Computed values

AsBaRh₂ in R3̄m, #166
functional: r2SCAN+rVV10
electronic density of states near the Fermi level (within about 0.2 eV): 0.383 states/eV per atom
average electron speed at the Fermi level: 4.567 10⁵ m/s

P₂Zn in P6₃/mmc, #194, lattice fixed to that of HgP₂
functional: GGA-PBEsol
remark: without LO-TO splitting
highest Γ-point phonon frequency: 503 cm^-1

FeInRh₂ in R3̄m, #166
functional: AM05+SOC
remark: not the ground state
electronic density of states near the Fermi level (within about 0.4 eV): 1.038 states/eV per atom
maximum local spin moment: 3.253 μ_B
maximum magnitude of the site-projected orbital moment: 0.092 μ_B

C16 Zr2Ni in I4/mcm, +0.75% uniaxial strain along [110]
functional: GGA-PBEsol
mean atomic volume: 17.7 Å³ per atom
observed: unstrained Zr2Ni (I4/mcm): volume = 18.47 Å³/atom (diffraction)

N₄TiW₂Zr in Amm2, #38
functional: GGA-PBEsol
calculated electronic band gap: 0.00 eV

Ca₃PbS₄ in P4/mmm, #123
functional: TASK
harmonic average of the effective mass of holes over crystal directions: 0.210 mₑ

MnTa₂Ti₂ in Fmmm, #69
functional: GGA-PBEsol
mean atomic volume: 15.6 Å³ per atom

As4Te5 in P21/m
functional: LDA
calculated minimum direct band gap: 0.457 eV

CaSrSi in F-43m
functional: TASK
harmonic average of the effective mass of holes over crystal directions: 0.800 mₑ

CsH₃Mg in R3̄m, #166
functional: r²SCAN
static ε_r: 7.9

CeO₄Sn in P4/mmm, #123, (001)-plane biaxial strain: -4.5%
functional: HSE
calculated minimum direct band gap: 2.490 eV
strain-induced change in total energy: 81.83 meV/atom
⟨σ_∥⟩ (tension positive): -25.76 GPa

As₄Ga₃In₄N₃ in R3m, #160
functional: PET-OMAD-S (machine-learned potential)
mean atomic volume: 20.1 Å³ per atom

Al₃Ru₂ in I4/mmm, #139, ε_[100] = +2%, uniaxial
functional: r²SCAN
c-axis lattice parameter: 14.19 Å
ρ_calc: 6.893 g/cc
mean distance to the closest neighbouring atom: 2.551 Å
smallest first-neighbour distance of aluminum: 2.523 Å
longest Al–neighbour distance in the first coordination sphere: 3.140 Å
mean transverse normal strain: -0.548 %

BaLaSi₂Zn₂ in P3̄m1, #164, (0001)-plane biaxial strain: -2%
functional: r²SCAN
lowest zone-center optical phonon frequency (negative if imaginary): 74.72 cm^-1

Cl₃InMg in Pm3̄m, #221
functional: GGA-PBEsol
calculated minimum direct band gap: 3.315 eV

NaLiBaSnO4 in I-4
functional: r²SCAN
electron effective mass: 0.43 mₑ

F₄NaY in P4/mmm, #123
functional: GGA-PBEsol
formation enthalpy: -3.72 eV per atom
observed: F4NaY (alloy, P-6): formation enthalpy = -2311 kJ/mol (298 K, oxide melt solution calorimetry)

Ca₂Nb₂O₇ in C2/m, #12
functional: evGW0@PBEsol
calculated electronic band gap: 6.78 eV
observed: Ca2Nb2O7 (phase not stated): band gap = 4.3 eV (powder)

HfMgO₃ in C2/m, #12
functional: PBE0+SOC
calculated electronic band gap: 5.37 eV

BeKP in P6̄m2, #187
functional: r²SCAN
mean atomic volume: 20.8 Å³ per atom

AlGa₂InSb₄ in I4̄, #82, ε_[110] = +2%, uniaxial
functional: r2SCAN+SOC
mean atomic volume: 30.8 Å³ per atom

AlAs₂Ga in P3m1, #156, (0001)-plane biaxial strain: +0.5%
functional: r2SCAN+D3(BJ)
strain-induced change in total energy: 0.639 meV/atom
⟨σ_∥⟩ (tension positive): 0.883 GPa

InN₂Sc in I4̄2d, #122
functional: PET-MAD-S 1.6+D3(BJ) (machine-learned potential)
shear modulus (VRH average): 48.16 GPa
VRH Young's modulus: 129.4 GPa
elastic stiffness coefficient c11: 170.2 GPa
elastic stiffness coefficient c12: 120.6 GPa
elastic stiffness coefficient c13: 122.2 GPa
elastic stiffness coefficient c33: 175.0 GPa

Au₂Nb₂W in I4/mmm, #139
functional: GGA-PBEsol
lowest zone-center optical phonon frequency (negative if imaginary): 105.3 cm^-1
phonon-limited in-plane resistivity ρ_ab at 300 K: 38.96 micro-ohm cm
ρ_ph(300 K) along c: 25.54 micro-ohm cm
electron-phonon coupling constant λ: 0.368
electronic mean free path at T = 300 K: 6.323 nm

VWAuPt in Pmmm
functional: r²SCAN
mean atomic volume: 15.1 Å³ per atom

Br₅I₃Pt₄ in P1, #1
functional: r2SCAN+SOC
remark: doubtful: it includes the strain energy of another functional's geometry
formation enthalpy: -0.36 eV per atom

Ba2TlVO6 in Fm-3m
functional: r²SCAN
electron effective mass: 0.32 mₑ

In₂Se₅ in I4/m, #87
functional: r²SCAN
static ε_r: 24.0

ILaLiN in R3m, #160
functional: GGA-PBEsol
isotropically averaged refractive index n(λ → ∞): 2.469
extraordinary minus ordinary refractive index: -0.305

B₃CPd₈ in P422, #89
functional: GGA-PBEsol
mean atomic volume: 11.5 Å³ per atom

AsNi₂ in Fm3̄m, #225
functional: GGA-PBEsol
electronic density of states near the Fermi level (within about 0.2 eV): 0.864 states/eV per atom
average electron speed at the Fermi level: 4.353 10⁵ m/s
shear modulus (VRH average): 29.83 GPa
VRH Young's modulus: 84.61 GPa
elastic stiffness coefficient c11: 184.0 GPa
elastic stiffness coefficient c12: 166.5 GPa

tetragonal BaO₂, [001]–[110] shear strain: +4.5%
functional: r²SCAN
remark: without LO-TO splitting
highest Γ-point phonon frequency: 911 cm^-1
observed: unstrained BaO2 (I4/mmm): highest zone-centre phonon = 843 cm⁻¹ (powder, Raman)